| compound | symmetry | system | experiment | functional | remark | result |
|---|---|---|---|---|---|---|
| Fr₂AsCl₅ | I4mm | - | - | PBEsol | without LO-TO splitting | highest phonon wavenumber at q = 0 (without LO–TO splitting) 359 cm^-1 |
| Y2CoRu3P4 | C222 | +2% biaxial strain in the (001) plane | - | PBEsol+DMFT | - | largest screened d-shell local moment in the paramagnetic phase 0.372 μ_B; largest equal-time local magnetic moment of any d shell 1.452 μ_B; QP mass enhancement 1.354 |
| TiPt₂Ni intermetallic | I4̄m2 | - | - | r2SCAN | - | resistivity ρ at 300 K 21 μΩ cm |
| HfAg2 | P4/nmm | at 7.5 GPa | - | HSE06 | - | theoretical band gap 0.0 eV |
| TaIrCu₂ intermetallic | I4/mmm | - | - | PET-MAD-S 1.6 (machine-learned potential) | - | incompressibility 207 GPa |
| delafossite CuInO2 | R-3m | - | - | HISS | - | theoretical band gap 2.7 eV |
| As2OSe2 | C2/m | - | - | HSE06+D3(BJ) | - | lowest zone-center optical phonon frequency (negative if imaginary) -212.2 cm^-1 |
| Sc₂VZn intermetallic | P4/mmm | - | - | PBEsol | not the ground state; doubtful | incompressibility 88 GPa |
| Cd5SSe3Te | R3m | - | - | PBEsol | - | lowest zone-center optical phonon frequency (negative if imaginary) 21.74 cm^-1 |
| LiAlSe2 | P-3m1 | - | LiAlSe2 (Pna21): band gap 3.6 eV (powder, optical band gap) | r2SCAN+SOC | - | theoretical Eg (direct) 3.035 eV |
| TiRh₃ intermetallic | Pm3̄m | -1.5% uniaxial strain along [111] | - | PBEsol | without LO-TO splitting | highest phonon wavenumber at q = 0 (without LO–TO splitting) 237 cm^-1 |
| BiSbS₂F₂ | Pmn2₁ | - | - | rVV10 | - | V/N 19 Å3/atom |